DFT results

Compound, Symmetry, Case, observed, Functional, Result
CrHfSb2, P-3m1, -, -, DFT-PBEsol, cell parameter a 3.993 Å; length of lattice vector c 6.264 Å; density ρ 9.099 g/cm3; mean distance to the closest neighbouring atom 2.739 Å; d_min(Hf–first shell) 2.896 Å; longest Hf bond length in the first coordination shell 3.132 Å
ordered Mg0.4Zn0.6O, Imm2, -, -, DFT-PBEsol, cell parameter a 3.244 Å; unit cell dimension b 16.18 Å; length of lattice vector c 4.516 Å; density ρ 4.552 g/cm3; mean distance to the closest neighbouring atom 1.970 Å
Ga3PSb2, F222, -, -, DFT-PBE, cell parameter a 5.976 Å; unit cell dimension b 5.978 Å; length of lattice vector c 17.97 Å; density ρ 5.005 g/cm3; mean distance to the closest neighbouring atom 2.563 Å
orthorhombic tridymite (SiO2), C2221, uniaxially strained by +2.4% along [100], "SiO2 (C2221): a = 5.034, b = 8.755, c = 8.212 Å (diffraction, on the paper's own axes); unstrained SiO2 (α-tridymite, C2221): density 2.26 g/cm³", DFT-PBE, cell parameter a 5.169 Å; unit cell dimension b 8.886 Å; length of lattice vector c 8.528 Å; density ρ 2.037 g/cm3; mean distance to the closest neighbouring atom 1.620 Å; d_min(Si–first shell) 1.615 Å